Simulation summary

## Hg2SeTe (Pmm2)
ωB97X results
remark: doubtful: the run may have ended in a false, metastable or unconverged electronic or spin state
theoretical band gap: 1.45 eV

## MoSbBi (I4/mmm), +1.5% biaxial strain in the (001) plane
r²SCAN+D3(BJ) results
remark: doubtful
density of states within about 0.2 eV of the Fermi level: 0.518 states/eV per atom

## In5GaAs6 (P31m)
AK13 results
mean electron mass: 0.05 m_e

## ZrMn2Co2Cu (Imm2)
SevenNet-l3i5 (machine-learned potential) results
remark: not the ground state
highest zone-centre vibration of the computed cell: 336.8 cm⁻¹
energy of mixing from ZrCo4Cu and ZrMn4Cu in the F-43m structure: 3.850 meV/atom

## rhombohedral BaTiO3 (R3m), -0.8% uniaxial strain along [1-100]
PET-OMat-S+D3(BJ) (machine-learned potential) results
volume: 13.1 Å³/atom
experiment: unstrained BaTiO3 (R3m): volume 12.84 Å³/atom (diffraction)

## MgGeO3 (Pmma)
rev-vdW-DF2 results
transverse speed of sound in a polycrystal: 3.006 km/s
elastic Debye temperature: 441.3 K
experiment: MgGeO3 (ilmenite structure, R-3): transverse speed of sound 4.21 km/s (polycrystal)

## cubic perovskite BaMoO3 (Pm-3m), -0.5% uniaxial strain along [001]
HSE12s results
lowest optical phonon at the zone centre (negative if imaginary): 148.3 cm⁻¹

## GePtO4 (I4_1md)
DFT-HSE06 results
volume: 10.0 Å³/atom